DFT results

MnRhNi$_{6}$ intermetallic [Fmmm, #69]
functional: MACE-MPA-0 (machine-learned potential)
cell volume per atom: 11.7 Å^3/atom

InGaAlSb$_{3}$ (indium gallium aluminum antimonide) [P3m1, #156]
functional: r2SCAN meta-GGA
cell volume per atom: 31.2 Å^3/atom

germanium diselenide (GeSe$_{2}$) [I$\bar{4}$2d, #122], (001) plane strained biaxially by +0.8%
functional: DFT (PBEsol)
cell volume per atom: 26.8 Å^3/atom

MoAu$_{3}$ intermetallic [R$\bar{3}$m, #166]
functional: HSEsol
remark: without LO-TO splitting
top zone-centre optical mode: 199 cm-1

Cu$_{5}$Ni$_{3}$ intermetallic [Cmmm, #65]
functional: EAM (force field)
B$_{0}$: 129 GPa

Ta5Pd [C2/m]
functional: r²SCAN+SOC
DOS within ~0.2 eV of E$_{F}$: 0.711 states/eV per atom

Si2CN4 [Aea2], -1.5% biaxial strain in the (010) plane
functional: GFN1-xTB (tight binding)
average electron effective mass: 1.57 m0

KCrF$_{6}$ (potassium chromium fluoride) [R$\bar{3}$, #148], UUD spin structure
functional: DFT-LDA
total magnetic moment per atom: 0.04 μ_B/atom

Cd$_{7}$Cu intermetallic [Cmmm, #65]
functional: HISS
cell volume per atom: 20.9 Å^3/atom

TiCuPd intermetallic [P6/mmm, #191]
functional: r2SCAN meta-GGA
cell volume per atom: 14.4 Å^3/atom

C8 Si5 Sn3 [P3m1, #156], at p = 0.5 GPa
functional: r²SCAN+rVV10
cell volume per atom: 13.0 Å^3/atom

CuBiO$_{2}$ (copper bismuth oxide) [Pma2, #28]
functional: r²SCAN+rVV10
cell volume per atom: 16.3 Å^3/atom

Li$_{2}$Ti$_{7}$Nb$_{6}$O$_{30}$ (lithium titanium niobium oxide) [P3, #143], [1$\bar{1}$00] axis strained uniaxially by -3%
functional: HSE06 hybrid DFT
calculated direct gap E$_{g}$,dir: 4.045 eV
E$_{strain}$: 5.255 meV/atom
uniaxial stress σ (positive in tension): -5.099 GPa

LiY$_{2}$Cu$_{2}$ intermetallic [P4/mbm, #127], at p = 8 GPa
functional: DFT (PBEsol)
cell volume per atom: 18.4 Å^3/atom

PbTe2 [I4/mcm]
functional: r2SCAN meta-GGA
formation energy from the elements: -0.27 eV/atom

AgCu$_{4}$CoSn$_{2}$ intermetallic [Pmm2, #25], (010) plane strained biaxially by -1%
functional: r2SCAN meta-GGA
a: 4.267 angstrom
b-axis length: 5.800 angstrom
c: 4.826 angstrom
density: 9.154 g/cm³
average distance from each atom to its closest neighbor: 2.648 angstrom
smallest first-neighbour distance of tin: 2.668 angstrom

Ba$_{2}$NiF$_{6}$ (barium nickel fluoride) [P$\bar{3}$m1, #164]
functional: MN15
total magnetic moment per atom: 0.22 μ_B/atom

TiMo$_{2}$S$_{6}$ (titanium molybdenum sulfide) [Cm, #8], (100) plane strained biaxially by -1%
functional: rev-vdW-DF2
DOS within ~0.2 eV of E$_{F}$: 0.430 states/eV per atom
E$_{strain}$: 1.661 meV/atom
mean in-plane normal stress in the tension-positive convention: -1.374 GPa

Sc6MoO12 [R-3]
functional: MS-B86bl
remark: doubtful: it includes the strain energy of another functional's geometry
formation energy from the elements: -3.12 eV/atom

1T-vanadium ditelluride [P$\bar{3}$m1, #164], (0001) plane strained biaxially by +1.5%
functional: LDA+SOC
DOS within ~0.2 eV of E$_{F}$: 0.883 states/eV per atom
maximum spin magnetic moment on a single atom: 0.557 Bohr magnetons
highest atom-resolved orbital moment m$_{L}$ in absolute value: 0.002 Bohr magnetons

CrMoRu$_{6}$ intermetallic [P$\bar{6}$m2, #187], [11$\bar{2}$0] axis strained uniaxially by +1%
functional: r2SCAN meta-GGA
cell volume per atom: 13.6 Å^3/atom

Ru$_{2}$NiAl intermetallic [P4/mmm, #123]
functional: rSCAN
DOS within ~0.2 eV of E$_{F}$: 0.796 states/eV per atom
mean Fermi speed: 3.898 10⁵ m/s

P1 Te1 U1 [I4/mmm, #139]
functional: LDA (VWN)
DOS within ~0.2 eV of E$_{F}$: 2.108 states/eV per atom
degree of spin polarisation around E$_{F}$: 69.63 %
maximum spin magnetic moment on a single atom: 1.333 Bohr magnetons
observed: ordered moment 1.44 μB (for U, 4.2 K, neutron powder diffraction)

MgAg$_{2}$MnO$_{4}$ (magnesium silver manganese oxide) [P2/m, #10]
functional: DFT (PBEsol)
θ$_{D}$^el: 408.5 K